Computed values

LaAlO3 (Imma) by r2SCAN -> crystal density 6.51 g/cm³, energy relative to the most stable decomposition products -69 meV/atom, energy of cohesion 6.83 eV atom⁻¹ [experiment: LaAlO3 (rhombohedral perovskite, R-3c): density 6.51 g/cm³]
CoCu3Al6 (P-3m1) by r2SCAN -> bulk modulus B 128 GPa
MnCoZn2 (Immm) by r2SCAN -> mean atomic volume 13 Å³ per atom
HgZnTe2 (I-42d), temperature: 300 by Boltzmann equation in PET-MAD, on a structure that the potential relaxed and DFT didn't -> directionally averaged lattice contribution to the thermal conductivity at 300 K (MLFF + BTE) 1.62 W/(m·K), maximum directional lattice thermal conductivity κ_lat at T = 300 K (BTE with MLIP force constants) 1.62 W/(m·K), Boltzmann-transport lattice thermal conductivity κl along the poorest-conducting direction at 300 K from a machine-learned force field 1.61 W/(m·K), κL anisotropy (max/min) at 300 K from the phonon BTE with an ML potential 1.01, average isotopically pure lattice thermal conductivity at 300 K (BTE, machine-learning potential) 1.63 W/(m·K), average phonon linewidth-to-frequency ratio at 300 K from the Boltzmann transport equation with a machine-learned interatomic potential 2.78 %
SrB2C8 (C2/c) by HSE06 -> calculated minimum direct energy gap 0.81 eV, crystal density 2.50 g/cm³, energy relative to the most stable decomposition products 13 meV/atom
Er4HfAs2Se2S (Immm) by r2SCAN+rVV10 -> mean atomic volume 22 Å³ per atom
MnPdO4 (P2_12_12) by HSE06 -> mean atomic volume 10 Å³ per atom
Mg3CdSb8 (C222) by r2SCAN+rVV10 -> bulk modulus B 36 GPa
Pb7Bi4Te11Se2 (P-1), temperature: 600, bands: hse06, carriers: electrons, doping: 19 by phonons at Γ and the response to a field (r2SCAN+rVV10) -> ε_static as supplied to AMSET 129.4, effective polar-optical-phonon (POP) energy 15 meV
LiMgO (P-3m1) by r2SCAN -> energy width ΔE of the transparent range above the lowest plasmon resonance 0.55 eV, hyperbolic bandwidth 1.11 eV, chroma C* 13, CIE L* 86, colour coordinate a* -5, yellowness (b*) 12
Ag3In2O4 (R-3m) by r2SCAN -> mean atomic volume 14 Å³ per atom
Sc6O5 (C2/m) by r2SCAN -> modulus of rigidity (G) 84 GPa, Young modulus 216 GPa
Ra4Ba4PtHf7O24 (P3m1) by r2SCAN+rVV10 -> crystal density 9.15 g/cm³, energy relative to the most stable decomposition products 33 meV/atom, energy of cohesion 6.84 eV atom⁻¹
RbK2TbV2O8 (P-3m1) by r2SCAN+rVV10 -> mean atomic volume 16 Å³ per atom [experiment: volume 17.04 Å³/atom (diffraction)]
LiCaPbInSe4 (Imma) by r2SCAN -> mean atomic volume 25 Å³ per atom
Li2CdBr4 (Cmmm) by QSGW with the vertex -> fundamental gap from vertex-corrected quasiparticle self-consistent GW 5.75 eV, minimum direct band gap from QSGW with vertex corrections 5.78 eV
Li2I3 (C2/m) by QSGW with the vertex -> fundamental gap from vertex-corrected quasiparticle self-consistent GW 3.73 eV, minimum direct band gap from QSGW with vertex corrections 4.11 eV
Ag4CdSn (Amm2), start: r²SCAN by G₀W₀@r2SCAN -> G0W0 electron lifetime at 2 eV 17.2 fs, electron IMFP at 2 eV (G0W0) 15.4 nm, G0W0 hole lifetime at 2 eV 13.2 fs, G0W0 hole inelastic mean free path at 2 eV 12.2 nm, electron IMFP at 5 eV (G0W0) 3.7 nm
TaNbO3F3 (R3m) by PBEsol -> modulus of rigidity (G) 66 GPa, Young modulus 173 GPa
(100) InAl3As4 surface (Pmn2_1) by r2SCAN+rVV10 -> E_surf 0.8 J m⁻²
Ag2ZnSiTe4 (I-4), temperature: 300 by r2SCAN+rVV10 -> lattice thermal conductivity along the c axis at 300 K (BTE, r2SCAN) 0.94 W/(m·K)
BaSnSeS2 (Pnma), carriers: electrons, per-atom: 0.1 by r2SCAN -> superconducting critical temperature Tc with 0.1 added electrons per atom in r2SCAN 5.1 K, anisotropic Tc at a doping of 0.1 electrons per atom (r2SCAN) 5.4 K, electron-phonon coupling strength calculated with r2SCAN for 0.1 added electrons per atom 0.71, Allen-Dynes logarithmic average frequency ωln for n-type doping of 0.1 carriers per atom, calculated with r2SCAN 12.7 meV
RbKAu4 (F-43m) by r2SCAN -> mean atomic volume 23 Å³ per atom
(211) AgTe3 surface (Im-3m) by r2SCAN+rVV10 -> E_surf 0.4 J m⁻²